Simulation summary

Crystal, Symmetry, Case, Theory, Remark, Maximum zone-center phonon frequency (no LO-TO splitting) [1/cm], experiment
tetragonal CsNaO4Os, "I-4, #82", -0.5% biaxial strain in the (100) plane, r2SCAN meta-GGA, without LO-TO splitting, 899, -
orthorhombic LaPt2Y, "Amm2, #38", "+1.6% biaxial strain in the (001) plane, other dimensions held", MACE-MPA-0 (machine-learned potential), without LO-TO splitting, 125, -
orthorhombic BPd2, "Pnnm, #58", -2.4% biaxial strain in the (100) plane, DFT (PBEsol), without LO-TO splitting, 618, -
MgLa2HfO6, R-3, -, r2SCAN+D3(BJ), without LO-TO splitting, 727, -
KCdP, P-6m2, -, PET-OMAD-S (machine-learned potential), without LO-TO splitting, 275, -
rhombohedral F6HgNi, "R-3, #148", -, r2SCAN meta-GGA, without LO-TO splitting, 624, -
Cu2AlGaSe4, I-4, -, r2SCAN meta-GGA, without LO-TO splitting, 348, -
rhombohedral C3NbTa2W, "R3m, #160", -, PET-OMat-S (machine-learned potential), without LO-TO splitting, 657, -
monoclinic P2Se3, "P2_1/m, #11", -, DFT (PBEsol), without LO-TO splitting, 360, -
rhombohedral GeH6K2O6, "R-3, #148", -, r2SCAN meta-GGA, without LO-TO splitting, 3600, -
LaPdAsF, P4/nmm, -, PET-MAD-S 1.6 (machine-learned potential), doubtful: it relaxed to a cell whose proportions differ from the given one's by over 8%; without LO-TO splitting, 269, -
cubic Cs2F6NaZn, "Fm-3m, #225", at 4 GPa, SevenNet-l3i5 (machine-learned potential), without LO-TO splitting, 389, -
rhombohedral Ag3AuSeTe, "R3, #146", -, DFT (PBEsol), without LO-TO splitting, 194, -
PdIn2, Fm-3m, -, DFT-LDA, without LO-TO splitting, 162, -
tetragonal ordered In0.8Ga0.2As, "I-4, #82", on the lattice of In4GaP5, r2SCAN meta-GGA, without LO-TO splitting, 286, "unstrained In0.8Ga0.2As (alloy, F-43m): highest zone-centre phonon = 250 cm⁻¹ (far-infrared reflectivity)"
hexagonal CdPbSSe, "P6_3mc, #186", on the lattice of HgCdSSe, DFT (PBEsol), without LO-TO splitting, 336, -